Simulation summary

compound	space group	functional	calculated energy gap [eV]	experiment
LiReO4·H2O	P-1	HSE06	5.74	-
ZrPH	P-6m2	PBE	0.00	-
hexagonal Na<sub>3</sub>Li<sub>4</sub>Mg<sub>3</sub>Cl<sub>13</sub>	P6<sub>3</sub>	r2SCAN	5.56	-
tetragonal Y<sub>2</sub>Ru<sub>2</sub>Al	P4/mbm	r2SCAN	0.00	-
K2PbP4O12	I-4	HSE06	6.65	-
trigonal CdGa<sub>2</sub>Ge<sub>2</sub>Te<sub>2</sub>Cl<sub>2</sub>	P-3m1	G0W0 with spin-orbit coupling	1.58	-
tetragonal TlCuO	I-4m2	r2SCAN	0.85	-
phenakite-type lithium tetrafluoroberyllate	-	HSE06	10.10	-
tetragonal LiCa<sub>3</sub>Al<sub>8</sub>	P-4m2	r2SCAN	0.00	-
orthorhombic PIN (Pb<sub>2</sub>InNbO<sub>6</sub>)	Imm2	HSE06 with spin-orbit coupling	3.69	-
orthorhombic Na<sub>2</sub>SrCdSb<sub>2</sub>	Pmc2<sub>1</sub>	r2SCAN	0.64	-
orthorhombic KHfF<sub>5</sub>	C222<sub>1</sub>	r²SCAN+rVV10	8.03	-
monoclinic LiSr<sub>2</sub>Be(B<sub>2</sub>O<sub>5</sub>)(BO<sub>3</sub>)	P2<sub>1</sub>/c	DD-r²SCANH with spin-orbit coupling	8.73	-
triclinic NH<sub>4</sub>B<sub>9</sub>N<sub>9</sub>(BF<sub>3</sub>)(B<sub>2</sub>F<sub>7</sub>)	P1	HSE06	5.41	-
tetragonal BaAg<sub>2</sub>O<sub>2</sub>	I4<sub>1</sub>/amd	HSE06+D3	3.12	-
rocksalt lanthanum monoantimonide	-	r²SCAN+rVV10	0.00	band gap 0 eV (NaCl type, a metal, no gap)
tetragonal ordered AlSb<sub>0.4</sub>As<sub>0.6</sub>	I-4m2	HSE06	1.59	-
Y6MoO12	R-3	HSE06	3.65	-
orthorhombic niobium(V) oxynitride (NbON)	Pca2<sub>1</sub>	DD-r²SCANH with spin-orbit coupling	2.36	NbON (P21/c): band gap 2.1 eV (film)
rhombohedral Sn<sub>2</sub>GeBr<sub>6</sub>	R-3m	HSE06	2.47	-
orthorhombic CaBeBr<sub>4</sub>	Cmcm	HSE06	5.05	-
cubic K<sub>3</sub>VSe<sub>4</sub>	I-43m	r2SCAN	1.33	-
orthorhombic FeSnSe<sub>2</sub>	Pmmn	HSE06	0.39	-
orthorhombic Cs<sub>2</sub>ZnH<sub>4</sub>	Pnma	r²SCAN+rVV10	4.31	-
hexagonal tripotassium arsenide (K<sub>3</sub>As)	P6<sub>3</sub>/mmc	HSE06	0.70	-
tetragonal Li<sub>2</sub>BeZnAs<sub>2</sub>	P-4m2	HSE06	1.59	-
SiICl	P21/m	HSE06	1.99	-
InC2N3	Ama2	HSE06	2.47	-
trigonal In<sub>3</sub>AsSe<sub>3</sub>	P3m1	HSE06	0.08	-
tetragonal LiScSe<sub>2</sub>	I4<sub>1</sub>/amd	r²SCAN+rVV10	1.23	-
AuSbI4	C2/m	r2SCAN	1.60	-
monoclinic KAlWO<sub>5</sub>	Cc	HSE06	4.37	-